Simulation summary

| compound | space group | case | method | remark | result | expt. |
|---|---|---|---|---|---|---|
| Zn2HgCdS4 | #8 | Hg_Cd⁰ defect, under +1% of biaxial strain in the (10-10) plane, 32-atom cell | DFT-r2SCAN | - | calculated largest energy gap near the Fermi level 1.095 eV; calculated energy gap between occupied and unoccupied states 1.095 eV | - |
| ZnMn | #221 | - | LDA (VWN) | - | calculated bandgap 0.00 eV | - |
| HfTiO4 | C2 | (100) surface, 7.3 Å film | DFT-PBE | - | conduction band minimum below the vacuum level 4.45 eV | - |
| orthorhombic ruthenium diboride | - | (100) surface plane, 8.6 Å film | optB88-vdW | doubtful: it includes the strain energy of another functional's geometry | surface energy σ 2.75 J m⁻² | - |
| Al3GaTe2SeS | P3m1 | - | PET-OMAD-S+D3(BJ) (machine-learned potential) | - | Hill shear modulus 16.15 GPa; isotropic Young's modulus in the Voigt–Reuss–Hill (VRH) scheme 41.66 GPa; C11 79.07 GPa; C12 24.46 GPa; C13 17.45 GPa; C33 39.64 GPa | - |
| Mn2PAs | #26 | (010) surface plane, 11.8 Å film | DFT-PBEsol | - | average nearest-neighbor distance ⟨dNN⟩ 2.272 angstrom; slab thickness d between the centres of the outermost atoms 10.63 angstrom; shortest interatomic contact 2.183 angstrom | - |
| titanium monocarbide (TiC) | #194 | (10-10) surface plane, 6.2 Å film | vdW-DF-cx | doubtful: it includes the strain energy of another functional's geometry | surface energy σ 2.22 J m⁻² | TiC (Fm-3m): mean surface energy = 1.19 J/m² (polycrystal) |
| Mo2Nb2Se5Te3 | #6 | V_Mo⁰ defect (site 1 of 2), 24-atom cell, from the pure elements | PBE+D3(BJ) | - | formation enthalpy 3.69 eV | - |
| BiNa3Se4 | #217 | V_Bi⁰ defect, 32-atom cell | DFT-PBEsol | doubtful | net spin magnetisation per cell 0.046 Bohr magnetons; maximum local spin moment 0.003 Bohr magnetons | - |
| NiSi2 | Fm-3m | (111) surface, 15.6 Å film | MACE-MPA-0 (machine-learned potential) | - | surface energy σ 1.14 J m⁻² | - |
| Al2Ru | #70 | - | WC | - | calculated energy gap between occupied and unoccupied states 0.086 eV | - |
| Pb2SeTe | #166 | - | DFT (LDA) | - | calculated lowest direct bandgap 0.295 eV | PbSe0.5Te0.5 (alloy, Fm-3m): band gap = 0.3 eV (300 K, optical gap) |
| ScLiTe4 | #14 | (001) surface plane, 10.4 Å film | DFT-PBEsol | - | conduction band minimum below the vacuum level 4.47 eV | - |
| GaIn2As3 | #156 | - | DFT-PBEsol | - | a-axis lattice constant 4.208 angstrom; c lattice constant 10.33 angstrom | - |
| MgCdF4 | Cmmm | neutral Mg vacancy, under +1.5% of biaxial strain in the (010) plane ({110} on the underlying tetragonal axes), 24-atom cell, from the pure elements | SevenNet-0 (machine-learned potential) | - | formation enthalpy 11.54 eV | - |
| titanium(III) chloride (TiCl3) | - | Sn_Ti defect in a sheet, 25% Sn | DFT-PBE | - | conduction band minimum below the vacuum level 5.26 eV | - |
| InGaP2 | R-3m | (11-20) surface, 3.7 Å film | DFT (LDA) | doubtful: it includes the strain energy of another functional's geometry | surface energy σ 0.65 J m⁻² | - |
| ZnMgTe2 | #160 | Al_Zn defect (site 1 of 2), 1 in 8 | PET-OMat-S (machine-learned potential) | - | energy of substitution 0.67 eV | - |
| Al2Ti | #141 | Zn_Al defect (next to 6 Al and 6 Ti), 1 in 16 | DFT-PBEsol | - | mean density of states in a window of roughly ±0.4 eV centred on EF 0.439 states/eV per atom | - |
| HfCaNP | #160 | (11-20) surface plane, 3.5 Å film | DFT (LDA) | - | IP 4.60 eV | - |
| NbMoSSe3 | P3m1 | - | DFT-PBE | - | mean density of states in a window of roughly ±0.4 eV centred on EF 0.390 states/eV per atom | - |
| FeB-type hafnium monosilicide | - | - | PW91 | - | mean density of states in a window of roughly ±0.2 eV centred on EF 0.221 states/eV per atom | - |
| AlGaP2 | #156 | (11-20) surface plane, 7.8 Å film | DFT-PBE | - | surface energy σ 0.72 J m⁻² | - |
| CuNaO | #139 | V_O⁰ defect, 36-atom cell | DFT-PBE | - | largest displacement magnitude among host-lattice atoms 0.157 angstrom | - |
| FeCoPd2 | Pmmm | (110) surface, 4.4 Å film | DFT-PBE | - | surface energy σ 1.55 J m⁻² | - |
| TiWO4 | #51 | - | PET-MAD-S 1.6 (machine-learned potential) | without LO-TO splitting | highest optical phonon frequency at Γ 716 cm^-1 | - |
| BiSeI | Pnma | (010) surface, 8.4 Å film | DFT-r2SCAN | doubtful: it includes the strain energy of another functional's geometry | surface energy σ 0.23 J m⁻² | - |
| CoCuSi2 | - | (010) film, about 12 Å thick (on the ordered crystal's own axes) | DFT (LDA) | - | work function 4.28 eV | - |
| Sn3Si3Ge2 | P1 | - | DFT-r2SCAN | - | V/N 23.7 Å³/atom | - |
| KCsNO8I | #119 | - | DFT-PBE | - | V/N 19.8 Å³/atom | - |
| Hf2ZrS6 | P-31m | sheet, 1 layer | PBE+D3(BJ) | - | average nearest-neighbor distance ⟨dNN⟩ 2.543 angstrom; vertical distance between the top and bottom atoms 2.913 angstrom; a-axis lattice constant 6.273 angstrom | - |
| CoPtNi | - | (001) film, about 13 Å thick ({0001} on the underlying hexagonal axes), with Au for the outermost Pt | PW91 | - | magnetic moment 0.89 μB/atom | - |